Calculated properties

Task: estimate the mBEEF result for a neutral Si monovacancy in a sheet of SiTe2 (silicon ditelluride) (simulation box of 24 atoms).
Answer: electron affinity 3.90 eV

Task: estimate the SevenNet-l3i5 (machine-learned potential) result for L12 FePt3 (Pm-3m).
Answer: volume 14.8 Å³/atom
In experiments on FePt3 (Pm-3m), the volume is 14.42 Å³/atom (diffraction).

Q: What does r²SCAN give for weberite Na2NiCrF7?
A: The largest spin moment on one atom is 2.410 μB.

Q: What does SG4 give for the orthorhombic W4Mo4Cr (010) surface (Fmmm) (film thickness 4.7 Å)?
A: The work function is 4.15 eV.

Task: estimate the r²SCAN result for a Rh-for-Co substitution (site 5 of 6) in trigonal Ru3Co6Cu5 (P3m1) (5.56% Rh-doped) (remark: doubtful).
Answer: net spin moment of the cell 32.35 μB

Q: What does r²SCAN+SOC give for the tetragonal GaBi2 (110) surface (I4/mmm) (film thickness 13.2 Å) (remark: doubtful: it includes the strain energy of another functional's geometry)?
A: The surface energy is 0.29 J/m2.

Task: estimate the MACE-MPA-0 (machine-learned potential) result for a Ni-for-Pd substitution in cubic Pd6Cu2B (Fm-3m) (1 out of 24).
Answer: substitution energy 0.39 eV

Q: What does GGA-PBEsol give for C substituting for N (4-fold site) in NaN3 (R-3m) (1 in 39)?
A: The net spin moment of the cell is 1 μB and the largest spin moment on one atom is 0.247 μB.

Q: What does HSE give for a Ge-for-Si substitution in orthorhombic TaCoSi (Pnma) (1 out of 8)?
A: The substitution energy is 0.92 eV.

Q: What does GGA-PBEsol give for the tetragonal MgAu2Bi (110) surface (P4/mmm) (film thickness 7.3 Å)?
A: The surface energy is 0.66 J/m2.

Task: estimate the r²SCAN result for a neutral Ni monovacancy (site 3 of 5) in tetragonal CrNi14Ga (P4/mmm) (simulation box of 32 atoms).
Answer: mean outward shift of the defect site's first shell of neighbours -0.028 Å and largest shift of a host atom 0.032 Å

Q: What does GGA-PBEsol give for the beta-LiSn (001) surface (film thickness 17.1 Å)?
A: The work function is 4.03 eV.

Task: estimate the r²SCAN result for Sr4ZnCdO6 (C2/m) (remark: doubtful: it includes the strain energy of another functional's geometry).
Answer: energy of mixing from Sr2ZnO3 and Sr2CdO3 in the Immm structure -2.628 meV/atom

Task: estimate the HSE12 result for L12 VCo3.
Answer: density of states within about 0.4 eV of the Fermi level 0.303 states/eV per atom

Task: estimate the BEEF-vdW result for a (101) film of Ag2In (about 8 Å thick ({610} on the underlying cubic axes), with Bi for the outermost In).
Answer: density of states within about 0.2 eV of the Fermi level 0.375 states/eV per atom

Q: What does r²SCAN give for a Cu-for-Co substitution in Heusler MnCo2Sn (1 out of 16)?
A: The lattice constant a is 5.974 Å, the mean distance from the doped site to its 8 nearest neighbours is 2.637 Å and the change in volume per atom is 1.188 %.